First-principles data

LuNi4C (No. 191) by PBEsol+DMFT at 600 K with a fixed double counting, paramagnetic => paramagnet's gap by DMFT 0.0 eV, mass enhancement by DMFT 1.3, electronic heat capacity coefficient γ by DMFT, per formula unit 18.6 mJ/(mol K²), largest instantaneous local moment along one axis by DMFT 1.05 μB, paramagnet's largest lasting local moment along one axis by DMFT 0.1 μB
LiBeP (No. 186) by r²SCAN => volume 12.0 Å³/atom [expt.: LiBeP (P4/nmm): volume 13.15 Å³/atom (diffraction)]
U4NiSi3 (No. 140) by r²SCAN => largest atomic moment 1.52 μB, magnetisation 0.00 T, size of the spin polarisation at Fermi level 0.0 %, lead of parallel spins over the best other order -14 meV per magnetic atom
CaSn3 (No. 221) by r²SCAN => formation energy -0.36 eV/atom [expt.: formation enthalpy -179.9 kJ/mol (powder, 298 K, experimental value quoted from Kubaschewski and Villa)]
GdTa2B6 (P63/mmc) by r²SCAN => magnetic moment 0.00 μB/atom
Fe3Rh (No. 221) by r²SCAN => magnetic moment 2.48 μB/atom [expt.: Fe0.75Rh0.25 (alloy): saturation moment per atom 2.39 μB (0 K)]
LiLu3O5 (No. 2) by r²SCAN => density 8.75 g/cm³, energy above competing phases 62 meV/atom, cohesive energy 6.69 eV/atom
NbS2 (No. 160) by PBE => formation energy -1.06 eV/atom [expt.: NbS2 (phase not stated): formation enthalpy -356 kJ/mol (298.15 K)]